Benchmark for Pb2SiO4 (C2)

Density: calculated: DFT-r2SCAN 6.64 g/cm³; r²SCAN+rVV10 6.94 g/cm³ | measured: 7.62 g/cm³ (M' form, single crystal)
Volume: calculated: DFT-r2SCAN 18.09 Å³/atom; r²SCAN+rVV10 17.32 Å³/atom | measured: 16.01 Å³/atom (diffraction)